1. Cu4Zn2SnGeSe8 [C2], under an applied pressure of 1 GPa: HSE06 (remark: doubtful: the cell may not be fully relaxed) lattice constant a 7.989 Å, lattice constant b 11.21 Å, lattice constant c 7.996 Å, density 5.603 g/cm³, mean distance to the nearest neighbour 2.419 Å, change in volume -1.893 %
2. Ti5RuFe4 [P4/mmm], +0.8% [110] uniaxial strain: r2SCAN density of states within about 0.2 eV of the Fermi level 0.202 states/eV per atom, energy relative to the unstrained cell 0.564 meV/atom, uniaxial stress, positive in tension 2.169 GPa
3. Sc5HfN6 [C2/m], -1.5% [100] uniaxial strain: PET-OMAD-S (machine-learned potential) volume 11.0 Å³/atom
4. ZrSnSe4 [P2/m]: r2SCAN+D3(BJ) mean distance from the Sn site to its 6 nearest neighbours 2.719 Å
5. Co3AuN [P-4m2]: MGGAC (remark: not the ground state) net moment 0.00 μB/atom
6. La3NiAl3Ge2 [P-62m]: r2SCAN-L density of states within about 0.2 eV of the Fermi level 0.565 states/eV per atom
7. IrGe [C2/m]: PBEsol elastic Debye temperature 339.3 K; vs experiment: IrGe (orthorhombic MnP-type, Pnma): Debye temperature = 158 K (ceramic, calorimetric, low-temperature specific heat fit below 6 K)
8. C4H4Cl2HgN2 [C2/c]: MS-PBEl (remark: doubtful: it includes the strain energy of another functional's geometry) energy of formation -0.04 eV/atom
9. HgCdSeTe [Fmm2]: r2SCAN density 6.692 g/cm³, mean distance to the nearest neighbour 2.718 Å, lattice constant a 9.019 Å, lattice constant b 9.037 Å, lattice constant c 25.31 Å
10. MgPt5Sn [P4/mmm]: LAK density of states within about 0.2 eV of the Fermi level 0.644 states/eV per atom
11. LiCu2SbSe4 [I-42m]: r2SCAN lattice constant a 5.781 Å, lattice constant c 11.25 Å, density 5.050 g/cm³, mean distance to the nearest neighbour 2.445 Å
12. ScHfTaO6 [P-31c], -2.25% biaxial strain in the (0001) plane: ωB97X calculated smallest direct gap 10.69 eV